Calculated properties

| Crystal | Space group | Case | Theory | Remark | Formation energy [eV per atom] | experiment |
|---|---|---|---|---|---|---|
| CuInS2 | Pna21 | - | r²SCAN | - | -0.7 | CuInS2 (I-42d): formation enthalpy -221.7 kJ/mol, or -0.5744 eV/atom |
| Yb3Ag2HgGe3 | Amm2 | - | GGA-PBEsol | - | -0.6 | - |
| Cd3Hg2S2Se3 | R3m | - | vdW-DF3-opt1 | doubtful: it includes the strain energy of another functional's geometry | -0.4 | - |
| In2TeSe | R-3m | - | GAM | - | -0.2 | - |
| Co7Cu2Ag | Amm2 | - | optPBE-vdW | doubtful: it includes the strain energy of another functional's geometry | 0.2 | - |
| Pb2HgSnSe4 | P2/m | - | GGA-PBEsol | - | -0.4 | - |
| Au6Ag5Ge | Immm | - | r²SCAN | - | 0.0 | - |
| In8Si3GeO4 | C2 | - | SevenNet-l3i5 (machine-learned potential) | - | -0.4 | - |
| Y2PdAg | Fm-3m | - | r²SCAN | - | -0.6 | - |
| Cs3InF4 | R3m | - | r²SCAN | - | -2.7 | - |
| Ir3Ge | I4/mcm | - | GGA-PBEsol | - | -0.1 | - |
| SrAs2O6 | P63/mcm | - | r²SCAN+D3(BJ) | - | -2.0 | - |
| ZrInSeS | R3m | - | r²SCAN | - | -1.2 | - |
| Nb2Co3Cu | Ama2 | - | GGA-PBEsol | - | -0.1 | - |
| rock-salt SnSe | - | - | DFT-LDA | doubtful: it includes the strain energy of another functional's geometry | -0.4 | SnSe (Pnma): formation enthalpy -94.1 kJ/mol (298 K) |
| NaCaClBr2 | Cmcm | - | HSE | - | -2.1 | - |
| ZrSnPtS6 | Cm | free-standing 2D crystal, 1 ML | HSE | doubtful: it includes the strain energy of another functional's geometry | -0.9 | - |
| Zr3TiTa6Si8 | P1 | - | r²SCAN+SOC | doubtful: it includes the strain energy of another functional's geometry | -0.8 | - |
| Ba2AgCuO4 | P4/mmm | - | SevenNet-0 (machine-learned potential) | - | -1.6 | - |
| La4GeP2 | Cmcm | - | DFT-LDA | doubtful: it includes the strain energy of another functional's geometry | -1.1 | - |
| MgScRhPd | F-43m | - | optB86b-vdW | doubtful: it includes the strain energy of another functional's geometry | -0.8 | - |
| ZrTiVN3 | P3m1 | - | PET-OMAD-S (machine-learned potential) | - | -1.7 | - |
| Hf2Se3 | R-3 | - | HSE | doubtful: it includes the strain energy of another functional's geometry | -1.4 | - |
| Na3LiCu2As2 | Pm | - | GGA-PBEsol | - | -0.4 | - |
| Ba2CdZnO2S2 | P3m1 | - | GGA-PBEsol | - | -1.8 | - |
| Zr5TiN6 | P-6 | - | MS0 | - | -1.5 | - |
| CrMnSe4 | P2/m | free-standing 2D crystal, 1 ML | HSE | doubtful: it includes the strain energy of another functional's geometry | -0.6 | - |
| Ti8Ir2AgAu | I4/mmm | - | DFT-LDA | doubtful: it includes the strain energy of another functional's geometry | -0.5 | - |
| PdNi3B2 | Fmm2 | - | HSE | doubtful: it includes the strain energy of another functional's geometry | -0.1 | - |
| ZrTiN | Pmmn | - | r²SCAN | - | -1.4 | - |
| ZrSnSe4 | Cmc21 | - | PET-MAD-S 1.6+D3(BJ) (machine-learned potential) | - | -1.0 | - |
| Ca3PdAl3Ge2 | P-62m | - | r²SCAN+SOC | doubtful: it includes the strain energy of another functional's geometry | -0.7 | - |